Within PBEsol, GaAl₂Sb₃(0 1 0) surface in Cc (19.5 Å thin film) is found to have an electron affinity of 4.20 eV. Within PBEsol, Pt₂GaSi in P2₁/m is found to have a density of states within about 0.2 eV of the Fermi level of 0.224 states/eV per atom, a shear modulus (Hill average) of 68.85 GPa, a Young's modulus (Hill average) of 183.0 GPa, a Poisson's ratio (Hill average) of 0.329, a longitudinal speed of sound in a polycrystal of 4.508 km/s and a transverse speed of sound in a polycrystal of 2.277 km/s. A Bi dopant on a Ta site (BiTa) in Hf₃TaMn₄ in P4/mmm (substitution level 1/4) was studied in MS0 (remark: doubtful), where its net spin moment of the cell equals 7.332 μB. ordered In₀.₂₅Al₀.₇₅As₀.₇₅Sb₀.₂₅(0 1 0) surface in Cm (10.4 Å thin film) was studied in HSE06, where its calculated smallest direct gap equals 1.688 eV. Ta₄Mo(1 0 0) surface in I4/m (18.2 Å thin film) was studied in BLYP (remark: doubtful: it includes the strain energy of another functional's geometry), where its surface energy equals 2.12 J/m2. Gd₂Ti₂O₇ (gadolinium titanate) in Fd3̄m was studied in TASK, where its largest spin moment on one atom equals 6.743 μB. Experimentally, it has an ordered moment of 6.7 μB (for Gd, give or take 0.1, the largest, on the ordered three quarters of sites, at 0.03 K, by neutron diffraction, on a powder). Within HSE06, Ta substituting for Nb (site 2 of 2) in Zr3Nb2MoN6 in P3m1 (1 in 8) (remark: doubtful: it includes the strain energy of another functional's geometry) is found to have a substitution energy of 0.04 eV. MnZnF₄(0 1 0) surface in P2₁/c (7.2 Å thin film) was studied in SOGGA (remark: not the ground state; doubtful: it includes the strain energy of another functional's geometry), where its surface energy equals 0.50 J/m2. A 2D form of epsilon-indium(II) selenide (2 layers thick) was studied in HSE06@PBE, where its ionization potential equals 6.02 eV. Mg₂Pt₃Pd₈(0 1 0) surface in P1̄ (11.8 Å thin film) was studied in PET-MAD-S 1.6 (machine-learned potential), where its surface energy equals 1.74 J/m2. A 2D form of WVS₄ in Pmma (number of layers: 1) was studied in r2SCAN+D3(BJ), where its formation energy equals -0.92 eV/atom. Within HISS, CsRbAuP in Ama2 is found to have a calculated smallest direct gap of 1.674 eV. Within r2SCAN+rVV10, VRuNiGa(1 0 0) surface in I4̄m2 (7.6 Å thin film) is found to have a surface energy of 2.82 J/m2. A neutral vacant Si site (VSi) (next to 3 Zn) in La₂AuZnSi₂ in P6̄m2 (24 atoms per supercell) was studied in PBEsol, where its density of states within about 0.4 eV of the Fermi level equals 0.768 states/eV per atom. A sheet of SbTeBr in P3m1 (1 layer) was studied in HSE06+D3(BJ), where its electron effective mass equals 0.16 m_e. Within PBEsol, a (111) film of AuGa2 (about 10 Å thick, with In for the outermost Ga) is found to have a mean distance to the nearest neighbour of 2.661 Å, a height between the outermost atoms of 9.482 Å and a distance from a replaced site to the nearest atom of the rest of the film of 2.769 Å.